{"compound": "CCl3F3Si", "space_group": "C2/m", "method": "PET-MAD-S 1.6+D3(BJ) (machine-learned potential)", "remark": "without LO-TO splitting", "maximum zone-center phonon frequency (no LO-TO splitting) [cm^-1]": 1129}
{"compound": "Bi2S2Te", "space_group": "R3m", "method": "optPBE-vdW", "calculated smallest valence-to-conduction band gap at the same k-point [eV]": 0.758}
{"compound": "Ir2Pd2CoNi3Si4", "space_group": "Pmm2", "method": "HSE", "remark": "doubtful: it includes the strain energy of another functional's geometry", "heat of formation [eV/atom]": -0.6}
{"compound": "Zr3NbFe2", "space_group": "P4/mmm", "system": "on the lattice of Ti3NbFe2", "method": "r²SCAN", "C33 [GPa]": 310.9, "C44 [GPa]": 95.18, "Poisson's ratio (Voigt–Reuss–Hill average)": 0.375, "polycrystalline longitudinal sound velocity [km/s]": 6.440, "isotropic aggregate VS [km/s]": 2.876, "Debye temperature ΘD from the average sound velocity [K]": 397.8}
{"compound": "C4Cl4S3", "space_group": "P-1", "system": "+0.75% equibiaxial strain in (001)", "method": "PBE0", "calculated smallest valence-to-conduction band gap at the same k-point [eV]": 4.043}
{"compound": "alpha-cristobalite SiO2", "method": "SevenNet-0 (machine-learned potential)", "V/N [Å3/atom]": 15, "measured": "volume 14.35 Å³/atom (diffraction)"}
{"compound": "Ge4SiC5", "space_group": "R3m", "system": "pressure: 4 GPa", "method": "r²SCAN+rVV10", "relative volume change [%]": -3.438}
{"compound": "Ta3B2", "space_group": "P4/mbm", "system": "-1.5% biaxial strain in the (110) plane", "method": "GGA-PBEsol", "DOS within ~0.2 eV of EF [states/eV per atom]": 0.266, "E(ε) − E(0) [meV per atom]": 9.977, "half-trace of the in-plane stress tensor (compression negative) [GPa]": -8.787}